We ran r2SCAN, of the electrons alone, at long wavelengths on Rb2Te5 (C2/m) and found that its n_max − n_min is 1.245 and its refractive index is 3.438.
When PtF4 (Fdd2) is calculated with r²SCAN, the formation energy per atom is -1.44 eV atom⁻¹. Experiment gives it a formation enthalpy of -681.2 kJ/mol, or -1.412 eV per atom (at 298 K, by solution calorimetry).
We ran r2SCAN+rVV10, from the Fermi surface on Th2Pd2P (I4/mmm) and found that its ⟨ħω_p⟩ is 3.46 eV.
We ran r²SCAN on V4C3H (R-3m) and found that its cell volume per atom is 8.6 A^3/atom.